Task: estimate the PBEsol+D3 result for Rb₂SnGeBr₆ (space group P4/mmm).
Answer: computed band gap 0.00 eV

Experiment gives C (diamond, Fd-3m) at ambient pressure a hole mass of 1.1 m_e (300 K).
Q: What does DFT-LDA give for carbon (space group Fd3̄m) (6 GPa)?
A: The hole mass (harmonic mean over directions) is 0.346 m_e.

As measured, BaTiO3 (P4mm) has a volume of 12.86 Å³/atom (diffraction).
Q: What does r²SCAN+rVV10 give for tetragonal barium titanate (space group P4mm)?
A: The volume is 12.8 Å³/atom.

Experiment gives SiO2 (hexagonal, P3121) a band gap of 8.9 eV (direct).
Q: What does HSE give for SiO2 (space group Fd-3m)?
A: The computed band gap is 7.11 eV.

Task: estimate the rigid-ion Morse (force field) result for TiSi₂O₆ (space group C222) (sheared by +4.5% between the [001] and [100] axes).
Answer: energy relative to the unstrained cell 1.718 meV/atom and shear stress 0.943 GPa

Task: estimate the r²SCAN result for SnGeHfSiO₈ (space group Imm2).
Answer: formation energy -2.45 eV/atom

Task: estimate the AM05 result for FePtNi₂ (space group P6̄m2) (uniaxial [11̄00] strain of -1.2%).
Answer: magnetic moment 1.06 μB/atom

Task: estimate the r²SCAN result for In₂GaAlAs₄ (space group P4̄m2) (in the In₂GaAlSb₄ lattice) (remark: without LO-TO splitting).
Answer: highest zone-center phonon 285 cm-1

When CrMnO4 (Cmcm) at ambient pressure is measured, the volume is 12.84 Å³/atom (298 K, diffraction).
Q: What does GGA-PBEsol give for CrMnO₄ (space group Cmmm) (5 GPa)?
A: The volume is 9.0 Å³/atom.

Task: estimate the PBE+D3(BJ) result for 4H-SnS2 (space group P63mc).
Answer: electron effective mass 0.37 m_e

Task: estimate the GGA-PBEsol result for a sheet of VSnS4 (+2% biaxial strain in its plane).
Answer: lowest optical phonon at the zone centre (negative if imaginary) -175.4 cm⁻¹

Q: What does HSE06@PBE give for BaSrZr₂O₆ (space group Amm2) (sheared by +3% between the [010] and [001] axes)?
A: The computed smallest direct gap is 5.566 eV.